DFT results

HSE06 predicts that Sc2PdSi2 (scandium palladium silicide) (space group C2/m, monoclinic) (+1.2% uniaxial strain along [001]) (remark: doubtful: the average over energy may be far from the value at the Fermi level itself, and can even change the other way) has a mean density of states in a window of roughly ±0.2 eV centred on EF of 0.549 states/eV per atom.

LDA gives the Co-Ni compound Co2Ni7 (space group P-31m, trigonal) a mean density of states in a window of roughly ±0.2 eV centred on EF of 1.277 states/eV per atom, a spin polarization near the Fermi level of -74.45 % and a largest atomic spin magnetic moment of 1.617 μB.

r2SCAN predicts that TaW6Ru (space group P4/mmm) has a mean density of states in a window of roughly ±0.2 eV centred on EF of 0.660 states/eV per atom, an isotropic shear modulus μ (Hill approximation) of 131.8 GPa, an isotropic Young's modulus in the Voigt–Reuss–Hill (VRH) scheme of 345.3 GPa, a c11 of 478.3 GPa, a c12 of 218.5 GPa and a c13 of 213.6 GPa.

PBEsol predicts that the Ni-Ag-Cu-In compound NiAg2CuIn2 (space group P3m1, trigonal) (-4.5% biaxial strain in the (0001) plane, other dimensions held) has a mean density of states in a window of roughly ±0.2 eV centred on EF of 0.286 states/eV per atom, an energy relative to the unstrained structure of 68.34 meV per atom and a direction-averaged in-plane stress σip (positive for tension) of -16.96 GPa.

rSCAN predicts that In3P2As (space group Immm) has a mean density of states in a window of roughly ±0.2 eV centred on EF of 0.512 states/eV per atom.

optB88-vdW gives CuFeS2 (copper iron sulfide) (space group I-4, tetragonal) (+3% uniaxial strain along [001]) a mean density of states in a window of roughly ±0.2 eV centred on EF of 0.293 states/eV per atom and a largest atomic spin magnetic moment of 2.777 μB. Experimentally, unstrained CuFeS2 (chalcopyrite, tetragonal, I-42d) has an ordered moment of 3.85 μB (for Fe, powder neutron diffraction).

LAK predicts that the Rh-Cu-Al compound Rh4CuAl5 (space group P4/mmm, tetragonal) (+2.4% biaxial strain in the (001) plane, other dimensions held) (remark: doubtful) has a mean density of states in a window of roughly ±0.2 eV centred on EF of 0.274 states/eV per atom.

LDA gives CaRhF6 (calcium rhodium fluoride) (space group R-3, rhombohedral) a mean density of states in a window of roughly ±0.2 eV centred on EF of 0.914 states/eV per atom, a spin polarization near the Fermi level of -95.22 % and a largest atomic spin magnetic moment of 0.644 μB.

LAK gives the W-Pt compound W8Pt (space group I4/mmm, tetragonal) (at 16 GPa) a mean density of states in a window of roughly ±0.2 eV centred on EF of 0.668 states/eV per atom.

r2SCAN+rVV10 gives the Ta-Mo compound TaMo2 (space group Fd-3m, cubic) (on the lattice of TaCr2) a mean density of states in a window of roughly ±0.2 eV centred on EF of 1.067 states/eV per atom.

BEEF-vdW gives W3TaB4 (tungsten tantalum boride) (space group Amm2, orthorhombic) (+1% biaxial strain in the (100) plane) a mean density of states in a window of roughly ±0.2 eV centred on EF of 0.334 states/eV per atom.

rMS-RPBEl predicts that CdSc4Ir2 (space group R-3m) has a mean density of states in a window of roughly ±0.2 eV centred on EF of 0.667 states/eV per atom.

r2SCAN gives the Li-In compound Li3In (space group I4/mmm, tetragonal) (on the lattice of Pd3In) a mean density of states in a window of roughly ±0.2 eV centred on EF of 0.336 states/eV per atom, a mean magnitude of the group velocity on the Fermi surface of 9.208 10⁵ m/s, a c11 of 41.49 GPa, a c12 of 45.30 GPa, a c13 of 44.09 GPa and a c33 of 37.10 GPa.

PBEsol gives Sc3BiN (scandium bismuth nitride) (space group Pm-3m, cubic) (on the lattice of Sc3InN) a mean density of states in a window of roughly ±0.2 eV centred on EF of 0.783 states/eV per atom, an isotropic shear modulus μ (Hill approximation) of 58.89 GPa, an isotropic Young's modulus in the Voigt–Reuss–Hill (VRH) scheme of 151.7 GPa, a c11 of 199.7 GPa, a c12 of 79.36 GPa and a c44 of 58.06 GPa.

r2SCAN predicts that the Nb-Co compound Nb2Co7 (space group C2/m, monoclinic) (at 15 GPa) (remark: doubtful) has a mean density of states in a window of roughly ±0.2 eV centred on EF of 0.954 states/eV per atom, a spin polarization near the Fermi level of -39.75 % and a largest atomic spin magnetic moment of 1.665 μB.

LDA gives TiS (titanium sulfide) (space group P-6m2, hexagonal) a mean density of states in a window of roughly ±0.2 eV centred on EF of 0.192 states/eV per atom and a mean magnitude of the group velocity on the Fermi surface of 2.247 10⁵ m/s.